Q: What does DFT-PBEsol give for Nb₂Al₃Co₃ intermetallic (No. 115)?
A: The volume per atom is 13.5 Å^3/atom.

Task: estimate the DFT (LDA) result for In₅GaP₆ (indium gallium phosphide) (No. 156).
Answer: volume per atom 24.1 Å^3/atom

Task: estimate the PET-OMat-S (machine-learned potential) result for TaVP₂ (tantalum vanadium phosphide) (No. 123) (remark: not the ground state).
Answer: bulk modulus 167 GPa

Q: What does DFT-r2SCAN give for Ge2SSe (Pmn21)?
A: The calculated energy band gap is 0.96 eV.
Experimentally, Ge2SSe (alloy, Pnma) has a band gap of 1.28 eV (optical absorption).